Cd1 Mg2 S3 (C2/m), ion: Mn2+, site: Cd
functional: a hybrid's calculation of manganese's light (HSE06 ΔSCF on r2SCAN+U's structure, scaled to measurement)
emission energy Eem of Mn²⁺: 1.95 eV

Au2 Hf1 Mg1 O4 (C2/c)
functional: a hybrid's calculation of manganese's light (HSE06 ΔSCF on r2SCAN+U's structure, scaled to measurement)
emission energy Eem of Mn²⁺: 1.63 eV